DFT results

tetragonal TiAl2Ru3 (P4/mmm, #123) by PBEsol (remark: without LO-TO splitting) -> ω_max(Γ) 344 cm⁻¹
NaCl-type BaSe, 1.5 GPa by PBEsol (remark: without LO-TO splitting) -> ω_max(Γ) 115 cm⁻¹; vs lab value: BaSe (Fm-3m) at ambient pressure: highest zone-centre phonon = 100 cm⁻¹ (infrared reflection TO mode)
tetragonal ZrO2, +3% [110] uniaxial strain by rigid-ion Morse (force field) (remark: doubtful) -> atomic volume 11.2 Å³ per atom; vs lab value: unstrained ZrO2 (P42/nmc): volume = 11.16 Å³/atom (diffraction)
ZnSe, -0.75% (001) biaxial strain by PET-MAD-S 1.6 (machine-learned potential) -> energy relative to the unstrained structure 0.586 meV per atom, average in-plane stress (σxx + σyy)/2 (tensile > 0) -0.590 GPa
bcc Na by PBE -> compression modulus 8 GPa; vs lab value: bulk modulus = 6.4 GPa (298 K, isothermal)
hcp Ti, -0.8% (0001) biaxial strain by WC (remark: without LO-TO splitting) -> ω_max(Γ) 193 cm⁻¹
rhombohedral CuAlSe2 (R-3m, #166) by SevenNet-l3i5 (machine-learned potential) -> atomic volume 22.5 Å³ per atom; vs lab value: CuAlSe2 (I-42d): volume = 21.54 Å³/atom (diffraction)
ZnTe (F-43m), +0.8% biaxial strain in the (001) plane by r²SCAN -> energy relative to the unstrained structure 0.788 meV per atom, average in-plane stress (σxx + σyy)/2 (tensile > 0) 0.514 GPa
AlB2-type ZrB2 by PBEsol -> D(E) averaged from about 0.2 eV below to about 0.2 eV above EF 0.102 states/eV per atom, G_Hill 243.0 GPa, Hill Young's modulus EH 551.0 GPa, C11 586.3 GPa, C12 57.87 GPa, C13 129.3 GPa; vs lab value: shear modulus = 220 GPa (ceramic, >95% dense), Young's modulus = 450 GPa (ceramic), C11 = 567.8 GPa (single crystal, 300 K), C12 = 57 GPa (hexagonal), C13 = 121 GPa (hexagonal)
wurtzite GaP (P63mc) by PBEsol -> compression modulus 84 GPa; vs lab value: GaP (F-43m): bulk modulus = 88.7 GPa
tetragonal TiAlCu2 (P4mm, #99) by PBEsol -> compression modulus 139 GPa
strontiofluorite (SrF2) by vdW-DF-cx -> atomic volume 16.0 Å³ per atom; vs lab value: volume = 16.26 Å³/atom (diffraction)